Compound, Symmetry, System, Theory, Cell volume per atom [Å³/atom], experimental value
Ca2AuMg, No. 123, -, PBEsol, 25.4, -
HgBe4S5, I-4m2, -, PBEsol, 16.0, -
Ba2ZrPdO6, No. 225, -, MACE-MPA-0+D3(BJ) (machine-learned potential), 14.1, -
BaCu2Al, No. 12, -, HISS+SOC, 23.5, -
HfSe3, No. 11, -, rVV10, 24.4, -
CaScCu2Pb2, No. 164, ε_biax = +0.5% in the (0001) plane, r2SCAN+SOC, 22.0, -
Nb3VNi4, I4mm, -, PBEsol, 13.5, -
AgTaSe3, No. 63, -, PET-OMat-S (machine-learned potential), 21.7, -
Pb5SnS4Se2, No. 164, ε_biax = +2.4% in the (11-20) plane, r2SCAN+rVV10, 27.6, -
Hf2Pd3Ag, No. 99, -, PBEsol, 16.8, -
Cd2ScZn, No. 216, -, MS2, 18.8, -
CrB-type NiB, -, -, HSEsol, 7.7, volume = 8.02 Å³/atom (diffraction)
PdSn, No. 194, -, PBEsol, 19.7, PdSn (Pnma): volume = 18.74 Å³/atom (diffraction)
ordered Mg0.25Cd0.5Zn0.25S, No. 111, -, LDA, 21.9, -
Nb4B2SnS, No. 187, -, MS2, 15.2, -
TlPSSe2, No. 71, -, PBEsol, 25.4, -